DFT results

Calculations on Hf3Zr2S5Se5 (space group Cm) with r2SCAN+rVV10 (remark: doubtful: it includes the strain energy of another functional's geometry) yield a ΔEf of -1.72 eV/atom. Calculations on a Pb_Sb center in Rh4Zn3Sb (space group I4/mmm, No. 139) (1 in every 4 substituted) with DFT (r2SCAN) yield a substitution energy E_sub of 1.10 eV. With DFT (PBEsol), we obtain for Ta4MoVC6 (space group C2/m, No. 12) a D(E) averaged from about 0.4 eV below to about 0.4 eV above EF of 0.426 states/eV per atom. Calculations on Pb substituting for Ga (12-fold site) in Sc3PdGa5 (space group P-62m) (20% Pb) with DFT (r2SCAN) yield a lattice constant c of 4.140 angstrom, a doped-site bond distance d_avg, averaged over the 12 nearest neighbours of 3.054 angstrom and a relative change in volume per atom of 8.191 %. Calculations on BiAs3Se3O4 (space group Amm2, No. 38) with SevenNet-l3i5 (machine-learned potential) (remark: doubtful: the cell and its end members may not have kept one structure) yield a Bi4Se3O4–As4Se3O4 mixing energy (Amm2 endmembers as reference) of 28.42 meV atom⁻¹. With rMS-RPBEl, we obtain for Mg2Pt (space group I4/mcm) (remark: doubtful: it includes the strain energy of another functional's geometry) a ΔEf of -0.70 eV/atom. Measurements on it find a formation enthalpy of -195.6 kJ/mol, or -0.6758 eV/atom (powder, 298 K, solution calorimetry in tin). With DFT (LDA), we obtain for CsAu2As (space group Cmcm, No. 63) a calculated band-gap energy of 0.74 eV. Calculations on a Cl_I center in Li2YO6I (space group R-3, No. 148) (1 in every 4 substituted) with DFT (r2SCAN) yield a calculated widest band gap in the vicinity of the Fermi level of 2.090 eV and a calculated ε(lowest unoccupied) − ε(highest occupied) of 2.090 eV. Calculations on a Bi_Te center (5-fold site) in FeCr2Te4 (space group C2/m, No. 12) (1 in every 16 substituted) with DFT (r2SCAN) yield a D(E) averaged from about 0.4 eV below to about 0.4 eV above EF of 0.379 states/eV per atom, a spin polarization near EF of -2.17 %, a total spin moment per cell of 38.78 μ_B and a max. atomic spin moment ms of 3.447 μ_B. Calculations on WMo3CrC5 (space group Amm2) with DFT (PBEsol) yield a D(E) averaged from about 0.4 eV below to about 0.4 eV above EF of 0.244 states/eV per atom. With DFT (r2SCAN), we obtain for a Bi_Si center (next to 3 C and 1 Ge) in SnSi3C2Ge2 (space group P3m1, No. 156) (1 in every 12 substituted) a lattice constant a of 3.676 angstrom, a lattice constant c of 12.06 angstrom, a doped-site bond distance d_avg, averaged over the 4 nearest neighbours of 2.564 angstrom and a relative change in volume per atom of 3.829 %. With hybrid DFT (HSE06), we obtain for a Sb_Te center (site 3 of 4) in Cd5ZnTe6 (space group R3, No. 146) (1 in every 12 substituted) (remark: doubtful) a calculated widest band gap in the vicinity of the Fermi level of 1.300 eV, a total spin moment per cell of 0.000 μ_B and a max. atomic spin moment ms of 0.000 μ_B. With DFT (r2SCAN), we obtain for the (110) surface of Ta3WMo2 (space group P4/mmm) (4.5 Å film) a surface energy σ of 2.99 J/m2. With HSEsol, we obtain for a (100) film of SrZnAsF (about 8 Å thick, with P for the outermost As) a valence band maximum below the vacuum level of 4.02 eV. Calculations on a Bi_Te center in K2TeBr4I2 (space group I4/m, No. 87) (1 in every 4 substituted) with hybrid DFT (HSE06) yield a calculated widest band gap in the vicinity of the Fermi level of 2.168 eV, a calculated ε(lowest unoccupied) − ε(highest occupied) of 0.123 eV, a total spin moment per cell of 1 μ_B and a max. atomic spin moment ms of 0.151 μ_B. With HSE12s, we obtain for a (001) slab of CoCu8 (space group I4/mmm, No. 139) (3.6 Å thick film) (remark: doubtful) a D(E) averaged from about 0.2 eV below to about 0.2 eV above EF of 0.304 states/eV per atom.